## B<sub>2</sub>NiY [Amm2, No. 38], at 4 GPa
HSE06 hybrid DFT results
density of states within about 0.2 eV of the Fermi level: 0.366 states/eV per atom
mean Fermi velocity: 3.865 10⁵ m/s

## OSn<sub>2</sub>V<sub>6</sub> [Fm-3m, No. 225]
SG4 results
volume: 13.6 Å³/atom

## BaO<sub>3</sub>Sb [R-3, No. 148], -2.25% biaxial strain in the (11-20) plane, other dimensions held
DFT (PBEsol) results
lowest optical phonon at the zone centre (negative if imaginary): 49.16 cm⁻¹

## 10H-zinc(II) sulfide [P6<sub>3</sub>mc, No. 186], +0.75% biaxial strain in the (11-20) plane
DFT-LDA results
calculated smallest direct gap: 1.846 eV
experimental value: unstrained ZnS (cubic, F-43m): band gap 3.68 eV (298 K)

## Ti3GaC [Pm-3m]
rVV10 results
density of states within about 0.4 eV of the Fermi level: 0.714 states/eV per atom

## CdNaSb [P4/nmm, No. 129]
PET-OMat-S (machine-learned potential) results
volume: 28.4 Å³/atom

## Sc2Y [P6/mmm]
DFT (PBEsol) results
remark: doubtful
phonon-limited resistivity at 300 K: 76.4 μΩ cm

## thortveitite (scandium pyrosilicate)
DFT (PBEsol) results
volume: 11.5 Å³/atom
experimental value: volume 11.47 Å³/atom (diffraction)

## HgLi<sub>2</sub>SeSnTe<sub>3</sub> [Cm, No. 8]
r2SCAN meta-GGA results
lowest optical phonon at the zone centre (negative if imaginary): 31.08 cm⁻¹

## Ag<sub>4</sub>Sb<sub>2</sub>Sr [R-3m, No. 166], +3% uniaxial strain along [11-20]
r2SCAN meta-GGA results
volume: 23.8 Å³/atom
experimental value: unstrained Ag4Sb2Sr (R-3m): volume 23.19 Å³/atom (295 K, diffraction)

## Al<sub>3</sub>As<sub>2</sub>P [Cmc2<sub>1</sub>, No. 36]
PET-OMat-S (machine-learned potential) results
remark: without LO-TO splitting
highest zone-center phonon frequency: 415 cm-1

## Hf<sub>3</sub>Pd [P4/mmm, No. 123]
HSE12s results
density of states within about 0.2 eV of the Fermi level: 0.922 states/eV per atom
mean Fermi velocity: 3.139 10⁵ m/s
shear modulus (Hill average): 46.77 GPa
Young's modulus (Hill average): 124.3 GPa
elastic constant C11: 203.5 GPa
elastic constant C12: 61.94 GPa